Calculated properties

BEEF-vdW run on WPd₄Ag in Pmmm finished: volume = 16.0 Å³ per atom
rev-vdW-DF2 run on NbS in P6̄m2 finished: volume = 15.7 Å³ per atom; vs expt.: volume = 15.55 Å³/atom (diffraction)
GGA-PBEsol run on Pt₅Ni₄Ag in P4/mmm finished: volume = 13.4 Å³ per atom
HSE06+D3 run on Kr in Fm3̄m finished: volume = 55.9 Å³ per atom
r²SCAN run on YAl₃O₆ in R3̄ finished: volume = 10.5 Å³ per atom
EAM (force field) run on Pt₃Cu₇ in Cm finished: volume = 12.2 Å³ per atom
r²SCAN run on FeAlSi₂ in Cmcm, uniaxial strain ε = +3% along [001] finished: volume = 13.0 Å³ per atom
EAM (force field) run on Fe3Pd3Pt2 in Pmmm finished: volume = 13.4 Å³ per atom
rev-vdW-DF2 run on TaSn₃S₈ in P3̄m1, under biaxial strain of -1% in the (0001) plane finished: volume = 21.8 Å³ per atom
MACE-MPA-0 (machine-learned potential) run on Au₃Zn in Immm finished: volume = 17.3 Å³ per atom; vs expt.: Au3Zn (Cmce): volume = 16.26 Å³/atom (diffraction)
rVV10 run on C₁₂H₂₄N₂S₂ in P1̄ finished: volume = 8.7 Å³ per atom
PET-MAD-S 1.6 (machine-learned potential) run on cubic Hf3N4 in I-43d finished: volume = 10.8 Å³ per atom; vs expt.: volume = 10.75 Å³/atom (diffraction)
SevenNet-0 (machine-learned potential) run on YLu₅Ru₄Ni₂ in I4/mmm finished: volume = 18.5 Å³ per atom
SevenNet-0 (machine-learned potential) run on A15 Cr3Pt in Pm-3n finished: volume = 12.8 Å³ per atom; vs expt.: volume = 13.03 Å³/atom (diffraction)
MACE-MPA-0+D3(BJ) (machine-learned potential) run on K₂NaGeOF₅ in I4mm, under biaxial strain of +1.5% in the (110) plane finished: volume = 14.7 Å³ per atom
CHGNet 0.3.0 (machine-learned potential) run on TaTiMn₄B₂ in Amm2, uniaxial strain ε = +2.4% along [100] (remark: doubtful: it relaxed to a cell whose proportions differ from the given one's by over 8%) finished: volume = 10.9 Å³ per atom
GGA-PBEsol run on Pb₂SnCdTe₄ in R3m, R3m configuration, 20% heteroatomic pairs finished: volume = 31.1 Å³ per atom
MACE-MPA-0 (machine-learned potential) run on BaCa₂Sn₄ in Immm finished: volume = 32.9 Å³ per atom
GGA-PBEsol run on Cu5In4 in I4/mmm finished: volume = 16.3 Å³ per atom
DFT-LDA run on Ca₂CrN₃ in P1̄ finished: volume = 13.0 Å³ per atom; vs expt.: volume = 13.78 Å³/atom (173 K, diffraction)
GGA-PBEsol run on Ti₃Sn in Pmmn, uniaxial strain ε = +2% along [001] finished: volume = 17.5 Å³ per atom
rev-vdW-DF2 run on AsTe in Cmcm finished: volume = 26.6 Å³ per atom
GGA-PBEsol run on RuNiCu₉Al in P3m1 finished: volume = 11.8 Å³ per atom
r2SCAN+D3(BJ) run on HgI in I4/mmm finished: volume = 35.9 Å³ per atom; vs expt.: volume = 34.92 Å³/atom (150 K, diffraction)